* inverse spinel NiFe2O4 (space group Imma, No. 74), gap: HSE06, wavelength: 589, thickness: 500: r2SCAN+U calculated Kane energy E_P of the lowest direct interband transition 0.54 eV
* MgV2O6 (space group P-1, No. 2): DFT-r2SCAN mean atomic volume 11.2 A^3/atom; vs experiment: MgV2O6 (C2/m): volume 11.28 Å³/atom (diffraction)